Computed values

Crystal; Space group; System; expt.; Theory; Remark; Result
V6Mg2Cu4O21; P1, no. 1; -; -; r2SCAN+U; the magnetic order is undecided; magnetic moment per atom 0.06 μB/atom
luzonite-type In0.25Ga0.75P; P-43m, no. 215; -; -; HSE06; -; calculated energy gap 2.04 eV
Hg2TeO5; Pna2_1, no. 33; -; volume 13.42 Å³/atom (diffraction); r2SCAN; -; average volume per atom 13.7 Å³/atom
Zn2CaTe3; Cc, no. 9; -; -; HSE06; -; calculated minimum direct band gap 2.45 eV
Pb3O4; Pbam; -; -; r2SCAN; -; "shear modulus μ 24 GPa; tensile modulus 61 GPa"
InRbTe2; I4/mcm, no. 140; temperature: 900, carriers: electrons, doping: 19; -; strained cells' stresses (r2SCAN+rVV10); -; P-wave modulus (AMSET input) 38 GPa
Sc2Ba3O6; I4/mmm, no. 139; -; -; HSE06; -; highest principal lattice thermal conductivity at 300 K from the Peierls–Boltzmann equation with the HSE06 hybrid functional 4.56 W/m·K
ZnMg2P2; P3m1, no. 156; -; -; evGW0 from r2SCAN; -; E_g^dir (evGW₀) 2.45 eV